Simulation summary

We ran PBEsol on CuIn₃Sb₂Te₂ (space group P4̄m2) (uniaxial [100] strain of -1%) and found that its mean atomic volume is 32.0 Å^3/atom.

We ran AM05 on Z-phase TaCrN (space group P4/nmm) (-0.75% isotropic strain within the (001) plane) and found that its mean atomic volume is 10.7 Å^3/atom.

When V₂MoAu (space group P4/nmm) is calculated with PBEsol, the mean atomic volume is 14.5 Å^3/atom.

We ran HSE06 on Co₂RhNi₃Mg₆ (space group Immm) (+2% isotropic strain within the (001) plane) and found that its mean atomic volume is 14.1 Å^3/atom.

We ran PBEsol on Mn₂CdSi (space group P4/mmm) and found that its mean atomic volume is 13.3 Å^3/atom.

When ordered Hf₀.₅Zr₀.₅N (space group I4₁/amd) is calculated with r2SCAN, the mean atomic volume is 11.8 Å^3/atom.

When YGa₂Si₂ (space group P3̄m1) is calculated with r2SCAN+rVV10, the mean atomic volume is 19.9 Å^3/atom.

When CrB-type ZrSi is calculated with optPBE-vdW, the mean atomic volume is 17.9 Å^3/atom. As measured, it has a volume of 17.49 Å³/atom (diffraction).

We ran PBEsol on BaSiP₂O₈ (space group C2/m) (uniaxial [010] strain of -2%) and found that its mean atomic volume is 12.4 Å^3/atom.

We ran vdW-DF-cx on Ag₃Tl₂BiO₆ (space group C2/m) (+1.6% isotropic strain within the (100) plane) and found that its mean atomic volume is 17.4 Å^3/atom.

We ran r2SCAN on Ba₂CaNbO₆ (space group C2/m) and found that its mean atomic volume is 15.4 Å^3/atom.

We ran PBEsol on HfZrLiZn (space group P4mm) and found that its mean atomic volume is 17.6 Å^3/atom.